tantalum chromium boride (Ta₂CrB₂) [P4/mbm, tetragonal], point defect Mn_Cr, site fraction 1/6
functional: rMS-RPBEl
density of states within about 0.4 eV of the Fermi level: 0.275 states/eV per atom

YCuOSe [P4/nmm, tetragonal]
functional: r2SCAN+D3(BJ)-ATM
electron effective mass: 0.28 m_e

CdGa₄Sb₄Se [Cm, monoclinic], point defect Bi_Se, site fraction 1/4
functional: HSE06
calculated widest gap near the Fermi level: 0.575 eV
calculated gap between filled and empty levels: 0.000 eV

ordered GaP₀.₂₅As₀.₂₅Sb₀.₅ [Amm2, orthorhombic]
functional: HSEsol
calculated widest gap near the Fermi level: 0.624 eV
calculated gap between filled and empty levels: 0.624 eV

Ag-Al compound Ag₄Al₃ [Immm, orthorhombic], neutral point defect Nᵢ, 35-site supercell, μ_Ag at the Ag-rich limit
functional: r2SCAN+D4
remark: doubtful: it includes the strain energy of another functional's geometry
formation energy: 0.0 eV

ordered CaNi₂Al₀.₅Ga₁.₅ [C222, orthorhombic]
functional: HSE06
calculated band gap: 0.0 eV

Pd3Cu3Ga2 [Pmmm], neutral Cu vacancy (next to 4 Cu, 4 Ga and 4 Pd), 32-atom cell, from the pure elements
functional: PBEsol
formation energy: 0.8 eV

strontium nickel ruthenium germanide (Sr₂Ni₃RuGe₄) [C222, orthorhombic]
functional: MACE-MPA-0 (machine-learned potential)
remark: doubtful: the cell and its end members may not have kept one structure
energy of mixing from SrRu2Ge2 and SrNi2Ge2 in the I4/mmm structure: 5.575 meV/atom

In10Sn4Bi [I4/m], neutral Sn vacancy, 30-atom cell
functional: r2SCAN
remark: doubtful
density of states within about 0.4 eV of the Fermi level: 0.370 states/eV per atom

Li2SnO3 [Cmc21], (100) surface, 5.0 Å film
functional: r2SCAN+rVV10
remark: doubtful: it includes the strain energy of another functional's geometry
surface energy: 0.8 J/m2

Hf-Nb-Mn compound HfNbMn₂ [P4/mmm, tetragonal], (110) facet, thickness t = 6.5 Å
functional: LDA
remark: doubtful: it includes the strain energy of another functional's geometry
surface energy: 2.8 J/m2

TiAgAl2 [P4mm]
functional: PBEsol
volume: 16 Å³/atom

Au-Cu-Ni-Sn compound AuCu₂NiSn₂ [C2/m, monoclinic], (100) facet, thickness t = 13.0 Å
functional: WC
remark: doubtful: it includes the strain energy of another functional's geometry
surface energy: 1.1 J/m2

LaNi4In6 [I-42m], (001) surface, 14.2 Å film
functional: v2-sregTM
work function: 4.3 eV

PtNi3CuAl3 [P4mm], Ag substituting for Pt, 1 in 4
functional: PBEsol
density of states within about 0.4 eV of the Fermi level: 0.417 states/eV per atom

Ru-Rh-Pt compound RuRh₂Pt [I4̄m2, tetragonal], (100) facet, thickness t = 5.7 Å
functional: r2SCAN
work function: 5.1 eV

tungsten cobalt nickel silicide (WCo₄NiSi₉) [R3m, rhombohedral], neutral point defect V_Si (site 2 of 9), 45-site supercell, all Δμ = 0 relative to the elemental phases
functional: HSE06
remark: doubtful: it includes the strain energy of another functional's geometry
formation energy: 2.7 eV

Ir-Rh compound Ir₃Rh₅ [P4/mmm, tetragonal], (110) facet, thickness t = 5.7 Å
functional: PBEsol
density of states within about 0.2 eV of the Fermi level: 1.376 states/eV per atom

rutile WO2 [P42/mnm], (101) surface, 9.4 Å film
functional: r2SCAN
surface energy: 1.1 J/m2

ordered InSiTe₀.₅S₂.₅, 2D form
functional: HSE06
calculated band gap: 2.5 eV

fcc iron
functional: r2SCAN
lattice constant a: 3.647 Å
experiment: a = 3.647 Å (γ (fcc), phase stable 912-1394 C)

cesium calcium cadmium oxide (Cs₂CaCd₂O₄) [C2/m, monoclinic], point defect N_O (6-fold site), site fraction 1/12
functional: PBEsol
substitution energy: 4.8 eV

PdCuIn2Sn4 [P2/m]
functional: PBEsol
volume: 23 Å³/atom

La-Ni-Ga compound La₂Ni₂Ga [P4/mbm, tetragonal], point defect Au_Ni, site fraction 1/12
functional: SevenNet-l3i5 (machine-learned potential)
substitution energy: -0.5 eV

In₂B₂As₃Sb [Cm, monoclinic], (010) facet, thickness t = 9.3 Å
functional: HSEsol
remark: doubtful: this k-mesh is coarse for a metal
ionization potential: 4.9 eV

ordered Cs₂N₃Br₀.₅Cl₀.₅ [Cmmm, orthorhombic]
functional: HSE06
mean distance from Cl to its 18 nearest neighbours: 4.095 Å

Pb₇S₄Se₃ [Cm, monoclinic]
functional: r2SCAN
lattice constant a: 7.420 Å
lattice constant b: 4.285 Å
lattice constant c: 24.61 Å

molybdenum tin telluride (Mo₂Sn₃Te₁₀) [C2/m, monoclinic]
functional: MACE-MPA-0 (machine-learned potential)
remark: doubtful: it relaxed to a cell whose proportions differ from the given one's by over 8%
shear modulus (Hill average): 11.23 GPa
Young's modulus (Hill average): 29.77 GPa
highest zone-centre vibration of the computed cell: 154.4 cm⁻¹
Poisson's ratio (Hill average): 0.325
longitudinal speed of sound in a polycrystal: 2.552 km/s
transverse speed of sound in a polycrystal: 1.299 km/s

Ru-Al compound RuAl₂ [I4/mmm, tetragonal]
functional: PBEsol+DMFT
largest lasting moment of a d shell in the paramagnet: 0.053 μB
largest instantaneous moment of a d shell: 1.383 μB

corundum-type Mg₄Nb₂O₉
functional: PBEsol
formation energy: -2.9 eV/atom
experiment: formation enthalpy = -4424 kJ/mol, or -3.057 eV/atom (powder, DSC heat of reaction of MgO with Nb2O5)

Ba-Sn-Al-In compound Ba₆Sn₃AlIn₂ [Cm, monoclinic]
functional: vdW-DF
remark: doubtful: it includes the strain energy of another functional's geometry
energy of mixing from Ba2SnAl and Ba2SnIn in the R3m structure: 0.606 meV/atom

La₄BiSbAsTe [P1̄, triclinic]
functional: r2SCAN
density: 6.663 g/cm³
mean distance to the nearest neighbour: 3.184 Å
lattice constant a: 9.129 Å
lattice constant b: 9.148 Å
lattice constant c: 9.160 Å
mean distance from As to its 6 nearest neighbours: 3.138 Å